Calculated properties

At the LDA level, Hf<sub>3</sub>Ag (P4/mmm, #123) shows a ΔE<sub>f</sub> of -0.1 eV per atom.
According to SevenNet-0 (machine-learned potential), alpha-quartz GeO<sub>2</sub> has a ΔE<sub>f</sub> of -1.7 eV per atom. Experiment gives GeO2 (P3121) a formation enthalpy of -550 kJ/mol (298 K, thermochemical tables).
According to r2SCAN, ordered Hf<sub>0.25</sub>Zr<sub>0.75</sub>N (Pm-3m, #221) has a ΔE<sub>f</sub> of -1.9 eV per atom.
At the r2SCAN+SOC level, orthorhombic SrSnPbTe3 (No. 44) shows a ΔE<sub>f</sub> of -0.9 eV per atom.